{"compound": "ordered In₀.₇₅Ga₀.₂₅P", "space_group": "Amm2, no. 38", "system": "under biaxial strain of -0.75% in the (001) plane", "method": "PBEsol", "a-axis length [Å]": 4.048, "lattice parameter b [Å]": 8.100, "unit-cell edge length c [Å]": 11.64, "mass per unit volume [g/cc]": 4.683, "mean nearest-neighbor separation [Å]": 2.447, "shortest Ga nearest-neighbour distance [Å]": 2.384}
{"compound": "Ni₉Fe₂Mn", "space_group": "Cmmm, no. 65", "system": "under 9 GPa pressure", "method": "PBEsol", "a-axis length [Å]": 4.885, "lattice parameter b [Å]": 14.65, "unit-cell edge length c [Å]": 3.451, "mass per unit volume [g/cc]": 9.343, "mean nearest-neighbor separation [Å]": 2.428, "shortest Mn nearest-neighbour distance [Å]": 2.442}
{"compound": "Hf2ZrTiO8", "space_group": "C222", "method": "PBEsol", "a-axis length [Å]": 5.557, "lattice parameter b [Å]": 10.35, "unit-cell edge length c [Å]": 5.566, "mass per unit volume [g/cc]": 6.477, "mean nearest-neighbor separation [Å]": 2.003}
{"compound": "ordered Zr₀.₅Ti₀.₅O₂", "space_group": "P-4m2, no. 115", "system": "under 12 GPa pressure", "method": "PBEsol", "a-axis length [Å]": 3.434, "unit-cell edge length c [Å]": 5.000, "mass per unit volume [g/cc]": 5.721, "mean nearest-neighbor separation [Å]": 1.977, "shortest Zr nearest-neighbour distance [Å]": 2.007, "longest center-to-vertex distance in the Zr coordination polyhedron [Å]": 2.007, "observed": "Zr0.5Ti0.5O2 (orthorhombic, Pbcn) at ambient pressure: density = 5.06 g/cm³"}
{"compound": "hafnium germanate", "space_group": "P321, no. 150", "system": "under 0.5 GPa pressure", "method": "r2SCAN", "a-axis length [Å]": 5.359, "unit-cell edge length c [Å]": 10.09, "mass per unit volume [g/cc]": 4.168, "mean nearest-neighbor separation [Å]": 1.815, "⟨dNN⟩ (Hf site, 4-fold coordination) [Å]": 1.928}
{"compound": "ordered Zr₀.₂₅Hf₀.₂₅Ti₀.₅O₂", "space_group": "P-1, no. 2", "method": "PBE", "a-axis length [Å]": 4.782, "lattice parameter b [Å]": 5.662, "unit-cell edge length c [Å]": 5.677, "mass per unit volume [g/cc]": 5.808, "mean nearest-neighbor separation [Å]": 1.987}
{"compound": "Ni₆OF₁₁", "space_group": "Amm2, no. 38", "method": "PBE+U", "a-axis length [Å]": 9.283, "lattice parameter b [Å]": 6.693, "unit-cell edge length c [Å]": 6.646}
{"compound": "FeTlK₂F₆", "space_group": "Fm-3m, no. 225", "method": "PBE+U", "a-axis length [Å]": 9.151}
{"compound": "cobalt triantimonide", "space_group": "Im-3, no. 204", "method": "r2SCAN", "a-axis length [Å]": 9.051, "mass per unit volume [g/cc]": 7.600, "mean nearest-neighbor separation [Å]": 2.525, "observed": "a = 9.034 Å (skutterudite, 298 K), density = 7.64 g/cm³ (skutterudite, 298 K, X-ray density)"}
{"compound": "Co₃Fe₅", "space_group": "Cmmm, no. 65", "method": "PBE", "a-axis length [Å]": 2.830, "lattice parameter b [Å]": 4.036, "unit-cell edge length c [Å]": 16.05, "mass per unit volume [g/cc]": 8.259, "mean nearest-neighbor separation [Å]": 2.449, "shortest Fe nearest-neighbour distance [Å]": 2.448}
{"compound": "Au₅Ir₅YNa", "space_group": "Cmm2, no. 35", "method": "PBEsol", "a-axis length [Å]": 5.331, "lattice parameter b [Å]": 9.306, "unit-cell edge length c [Å]": 8.871, "mass per unit volume [g/cc]": 15.53, "mean nearest-neighbor separation [Å]": 2.667}
{"compound": "WTeMo₂O₁₂", "space_group": "I4mm, no. 107", "system": "under biaxial strain of +2% in the (001) plane", "method": "PBE", "a-axis length [Å]": 7.759, "unit-cell edge length c [Å]": 7.732, "mass per unit volume [g/cc]": 4.962, "mean nearest-neighbor separation [Å]": 1.884, "shortest Te nearest-neighbour distance [Å]": 1.939, "longest center-to-vertex distance in the Te coordination polyhedron [Å]": 1.955}
{"compound": "monoclinic tungstia", "space_group": "P2₁/c, no. 14", "method": "PBE", "a-axis length [Å]": 7.715, "lattice parameter b [Å]": 7.563, "unit-cell edge length c [Å]": 7.838, "mass per unit volume [g/cc]": 6.734, "mean nearest-neighbor separation [Å]": 1.812, "conventional unit-cell parameter β [degrees]": 90.07, "observed": "a = 7.297, b = 7.528, c = 7.68 Å (monoclinic, powder, P21/n setting, XRD Rietveld refinement, on the paper's own axes), density = 7.16 g/cm³ (crystalline, approximate)"}
{"compound": "ordered LiTa₀.₅Nb₀.₅O₃", "space_group": "R3, no. 146", "system": "uniaxially strained by -3% along [0001]", "method": "PBEsol", "a-axis length [Å]": 5.183, "unit-cell edge length c [Å]": 13.38, "mass per unit volume [g/cc]": 6.141, "mean nearest-neighbor separation [Å]": 1.933, "shortest Li nearest-neighbour distance [Å]": 2.034, "longest center-to-vertex distance in the Li coordination polyhedron [Å]": 2.276}
{"compound": "Ti4In2CO", "space_group": "P-3m1", "system": "-1.5% biaxial strain in the (0001) plane", "method": "PBEsol", "a-axis length [Å]": 3.045, "unit-cell edge length c [Å]": 14.02, "mass per unit volume [g/cc]": 6.624, "mean nearest-neighbor separation [Å]": 2.301, "shortest O nearest-neighbour distance [Å]": 2.097, "longest center-to-vertex distance in the O coordination polyhedron [Å]": 2.097}
{"compound": "GaAlNAs", "space_group": "P3m1", "system": "+2% biaxial strain in the (0001) plane", "method": "PBE", "a-axis length [Å]": 3.681, "unit-cell edge length c [Å]": 17.81, "mass per unit volume [g/cc]": 4.424, "mean nearest-neighbor separation [Å]": 2.112, "shortest As nearest-neighbour distance [Å]": 2.368, "longest center-to-vertex distance in the As coordination polyhedron [Å]": 2.516}
{"compound": "Pd₃MnO₄", "space_group": "Pm-3n, no. 223", "method": "PBE+U", "a-axis length [Å]": 5.767}
{"compound": "Mo₂WNbS₈", "space_group": "Pmm2, no. 25", "method": "r2SCAN+D3(BJ)", "a-axis length [Å]": 3.213, "lattice parameter b [Å]": 12.18, "unit-cell edge length c [Å]": 5.570, "mass per unit volume [g/cc]": 5.525, "mean nearest-neighbor separation [Å]": 2.409, "shortest W nearest-neighbour distance [Å]": 2.404}
{"compound": "Fe₈ZnCr₃O₁₆", "space_group": "P-4m2, no. 115", "method": "PBE+U", "a-axis length [Å]": 6.223, "unit-cell edge length c [Å]": 8.164}
{"compound": "Ti4O5", "space_group": "I4/m", "method": "PBE", "a-axis length [Å]": 6.636, "unit-cell edge length c [Å]": 4.173, "mass per unit volume [g/cc]": 4.906, "mean nearest-neighbor separation [Å]": 2.046, "shortest Ti nearest-neighbour distance [Å]": 2.014, "longest center-to-vertex distance in the Ti coordination polyhedron [Å]": 2.143, "observed": "a = 6.594 Å (ordered tetragonal superstructure, long annealed at 700 and 400 C)"}
{"compound": "ordered CdSe₀.₇₅S₀.₂₅", "space_group": "P-43m, no. 215", "method": "PBEsol", "a-axis length [Å]": 6.008, "mass per unit volume [g/cc]": 5.501, "mean nearest-neighbor separation [Å]": 2.570}
{"compound": "GaMn₃", "space_group": "Pm-3n, no. 223", "method": "PBEsol", "a-axis length [Å]": 4.460, "mass per unit volume [g/cc]": 8.783, "mean nearest-neighbor separation [Å]": 2.296, "observed": "GaMn3 (tetragonal, I4/mmm): density = 7184 kg/m³, or 7.184 g/cm³ (300 K, from X-ray cell)"}
{"compound": "Al", "space_group": "Fm-3m", "system": "-2% uniaxial strain along [111]", "method": "PBEsol", "a-axis length [Å]": 4.004, "mass per unit volume [g/cc]": 2.792, "mean nearest-neighbor separation [Å]": 2.807, "shortest Al nearest-neighbour distance [Å]": 2.807, "longest center-to-vertex distance in the Al coordination polyhedron [Å]": 2.856, "average Poisson strain [%]": 0.606, "observed": "unstrained Al (Fm-3m): density = 2.7 g/cm³ (cast); unstrained Al (fcc, Fm-3m): a = 4.04 Å (298 K)"}
{"compound": "HfTaNb2N4", "space_group": "C2/m", "system": "+1% uniaxial strain along [100]", "method": "PBE", "a-axis length [Å]": 10.51, "lattice parameter b [Å]": 3.132, "unit-cell edge length c [Å]": 5.469, "mass per unit volume [g/cc]": 11.24, "mean nearest-neighbor separation [Å]": 2.190, "shortest N nearest-neighbour distance [Å]": 2.163}